Calculations on K2NiBr5 (space group I4mm) with MS1 yield a largest spin moment on one atom of 0.964 μB.
Calculations on tetragonal scheelite BiVO4 (biaxial ε∥ = -1%, (001) plane) with DFT-PBEsol yield a static dielectric constant of 46.7. In experiments on unstrained BiVO4 (C2/c), the static permittivity is 68 (polycrystal, microwave measurement at 5 GHz).
With DFT-PBEsol, we obtain for NaInSnO4 (space group I-4) a calculated smallest direct gap of 1.941 eV.
Calculations on VZn3 (space group Pm-3m) with PBEsol+DMFT yield a largest lasting moment of a d shell in the paramagnet of 0.742 μB, a largest instantaneous moment of a d shell of 2.195 μB and a mass enhancement of the quasiparticles of 1.719.
Calculations on PbSc2RuO6 (space group R3) with DFT-r2SCAN yield a volume of 12.7 Å³ per atom.
With WC, we obtain for MoRuNi2 (space group I4/mmm) a calculated band gap of 0.00 eV.
Calculations on LuGeS (space group P4/nmm) with rMS-RPBEl yield a formation energy of -1.24 eV per atom.
Calculations on FeGe2 (space group I4/mcm) (biaxial ε∥ = +1.6%, (110) plane) with DFT-r2SCAN yield a density of states within about 0.2 eV of the Fermi level of 0.380 states/eV per atom, a spin polarisation near the Fermi level of -4.84 %, a largest spin moment on one atom of 2.142 μB, an energy relative to the unstrained cell of 5.030 meV/atom and a mean in-plane stress, positive in tension of 3.623 GPa. Measurements on unstrained FeGe2 (I4/mcm) find an ordered moment of 1 μB (for Fe, 4.2 K, approximate).
With DFT-r2SCAN, we obtain for BeAu2 (space group I4/mmm) a formation energy of -0.12 eV per atom.
Calculations on Nb2ZnCl6 (space group C2/m) with r2SCAN+D3(BJ) yield a formation energy of -1.39 eV per atom.
With DFT-HSE06, we obtain for ordered Ga1.5Al0.5NP (space group P3m1) (using the Ga3AlN2As2 cell parameters) (remark: without LO-TO splitting) a highest zone-center phonon frequency of 609 cm⁻¹.
Calculations on zinc-blende BeSe (space group F-43m) (-0.5% biaxial strain in the (001) plane) with GFN1-xTB (tight binding) yield an energy relative to the unstrained cell of 0.444 meV/atom and a mean in-plane stress, positive in tension of -0.855 GPa.
Calculations on AlB2P2As (space group I-4m2) (-1.5% biaxial strain in the (100) plane) with PET-OMat-S (machine-learned potential) yield a mean lattice thermal conductivity at 300 K of 124.4 W/(m K), a lattice thermal conductivity across the c axis at 300 K of 148.2 W/(m K) and a mean lattice thermal conductivity at 300 K with a single isotope of each element of 126.9 W/(m K).
Calculations on TiPtHg (space group P4/nmm) with DFT-PBEsol yield an elastic constant C33 of 131.3 GPa, an elastic constant C44 of 47.39 GPa, a Poisson's ratio (Hill average) of 0.367, a longitudinal speed of sound in a polycrystal of 3.547 km/s, a transverse speed of sound in a polycrystal of 1.625 km/s and an elastic Debye temperature of 210.9 K.
With DFT (LDA), we obtain for ordered In0.25Al0.75P0.75Sb0.25 (space group Pmm2) (biaxial ε∥ = -3%, (001) plane) (remark: without LO-TO splitting) a highest zone-center phonon frequency of 448 cm⁻¹.
With PET-OMAD-S (machine-learned potential), we obtain for Ga3NSb2 (space group Cm) a highest zone-centre vibration of the computed cell of 578.1 cm⁻¹.